PET-OMat-S (machine-learned potential) run on tetragonal HfW2VN2 [P4mm] finished: volume per atom = 12.3 Å3/atom
SevenNet-l3i5 (machine-learned potential) run on orthorhombic Ti2PtNiSi2 [Pmn21] finished: Hill shear modulus = 66.53 GPa, Hill-averaged Young's modulus = 177.2 GPa, Poisson's ratio (Voigt–Reuss–Hill average) = 0.331, vL (polycrystal) = 5.774 km/s, transverse sound velocity vt of the polycrystalline aggregate = 2.901 km/s, Debye temperature from elastic constants = 400.0 K
GGA-PBE run on trigonal AuNiSnBi [P3m1] (remark: doubtful) finished: average vF = 6.883 10⁵ m/s
PET-OMAD-S (machine-learned potential) run on monoclinic CoMoGe2 [P21], -1% uniaxial strain along [010] finished: strain energy = 1.149 meV per atom, uniaxial stress (tension positive) = -2.587 GPa
MACE-MPA-0 (machine-learned potential) run on Ba3ZrPb2O9 [P4/mmm] finished: lowest optical phonon frequency at Γ (imaginary shown as negative) = 48.32 1/cm
GGA-PBEsol run on zircon-type ScPO4, +0.5% biaxial strain in the (001) plane finished: εs = 11.5
PET-OMAD-S (machine-learned potential) run on BePbAs2 [R3m], -1.2% uniaxial strain along [11-20] finished: volume per atom = 22.9 Å3/atom
PET-OMat-S (machine-learned potential) run on orthorhombic CaHfCo5Ni5 [Cmm2] finished: volume per atom = 13.2 Å3/atom
rVV10 run on rhombohedral MoNiSi4 [R-3m], at 2 GPa (remark: doubtful) finished: electronic density of states near the Fermi level (within about 0.2 eV) = 0.256 states/eV per atom
GGA-PBEsol run on trigonal ordered CdS0.5Te0.5 [P3m1] (remark: doubtful: so small a gap may close between the k-points) finished: theoretical E_gap = 0.02 eV
SevenNet-0 (machine-learned potential) run on tetragonal EuGa2Al2 [I4/mmm] finished: E_form = -0.42 eV per atom
GFN1-xTB (tight binding) run on trigonal Ge3C [P3m1] finished: bulk elastic modulus = 95 GPa
PET-OMAD-S (machine-learned potential) run on cubic Mo3Ag [Pm-3n] finished: Hill shear modulus = 75.42 GPa, Hill-averaged Young's modulus = 204.6 GPa, second-order elastic constant C11 = 405.7 GPa, second-order elastic constant C12 = 154.2 GPa, second-order elastic constant C44 = 52.87 GPa
GGA-PBE run on cubic HgZn2Pb [F-43m] finished: E_form = 0.23 eV per atom
GGA-PBE run on orthorhombic ordered Hf0.5Ti0.5O2 [Pnc2], +2.4% biaxial strain in the (001) plane finished: a-axis lattice constant = 5.198 Å, b-axis length = 4.904 Å, cell parameter along the c axis = 5.597 Å, ρ = 6.759 g cm⁻³, average nearest-neighbor distance = 1.947 Å, minimum first-shell distance around O = 1.881 Å [experiment: unstrained Hf0.5Ti0.5O2 (Pbcn): density = 7.21 g/cm³]
LAK run on orthorhombic ordered W0.5Mo0.5N [Pmc21] finished: electronic density of states near the Fermi level (within about 0.2 eV) = 0.329 states/eV per atom
r²SCAN run on Mg3Zn3SSe5 [Cm], +2.25% biaxial strain in the (001) plane finished: volume per atom = 24.5 Å3/atom
PBE0 run on trigonal ordered Ge0.375Si0.625 [P3m1] (remark: doubtful: the step to a band edge, which was taken from another method's bands, may not hold here) finished: theoretical smallest valence-to-conduction band gap at the same k-point = 1.550 eV
GGA-PBE run on wolframite-type InNbO4, +1.8% shear strain between [001] and [010] finished: theoretical E_gap = 3.13 eV
GGA-PBEsol run on monoclinic ordered Ta0.2Nb0.8N [Cm], -3% uniaxial strain along [001], other dimensions held finished: theoretical E_gap = 0.00 eV
GGA-PBEsol run on hexagonal IrCu [P-6m2] finished: ρ = 16.34 g cm⁻³, average nearest-neighbor distance = 2.626 Å, a-axis lattice constant = 2.652 Å, cell parameter along the c axis = 4.267 Å, average distance from the Ir site to its 12 nearest neighbors = 2.639 Å
vdW-DF-cx run on tetragonal ordered PbZr0.5Ti0.5O3 [I4mm] finished: E_form = -2.72 eV per atom
GGA-PBEsol run on VWSe4, two-dimensional crystal finished: net spin moment = 0.10 Bohr magnetons per atom
r²SCAN run on fcc Pt finished: volume per atom = 15.3 Å3/atom [experiment: volume = 15.08 Å³/atom (diffraction)]
PET-OMat-S (machine-learned potential) run on MgCdNF [P3m1], +1.5% biaxial strain in the (0001) plane finished: volume per atom = 16.2 Å3/atom
GGA-PBEsol run on ScInN2 [P4/mmm] finished: second-order elastic constant C33 = 310.9 GPa, second-order elastic constant C44 = 129.2 GPa
RPBE run on monoclinic PtCoSi [Pm] (remark: doubtful) finished: volume per atom = 13.4 Å3/atom
GGA-PBEsol run on rhombohedral LaYAl2O6 [R32] finished: a-axis lattice constant = 5.309 Å, cell parameter along the c axis = 12.85 Å, ρ = 5.998 g cm⁻³, average nearest-neighbor distance = 1.983 Å, minimum first-shell distance around La = 2.392 Å, maximum first-shell bond length around lanthanum = 2.392 Å
SevenNet-0 (machine-learned potential) run on trigonal MgCd5S3Se3 [P3m1] finished: lowest optical phonon frequency at Γ (imaginary shown as negative) = 23.33 1/cm
GGA-PBE run on cubic W4GaSe8 [F-43m], on the lattice of W4GaS8 (remark: doubtful: the average over energy may be far from the value at the Fermi level itself, and can even change the other way) finished: electronic density of states near the Fermi level (within about 0.4 eV) = 0.372 states/eV per atom
GGA-PBEsol run on cubic La2CrMnS6 [Fm-3m] finished: E_form = -1.27 eV per atom
r²SCAN run on cubic BiGaO3 [Pm-3m] finished: Poisson's ratio (Voigt–Reuss–Hill average) = 0.275, vL (polycrystal) = 6.054 km/s, transverse sound velocity vt of the polycrystalline aggregate = 3.375 km/s, Debye temperature from elastic constants = 495.5 K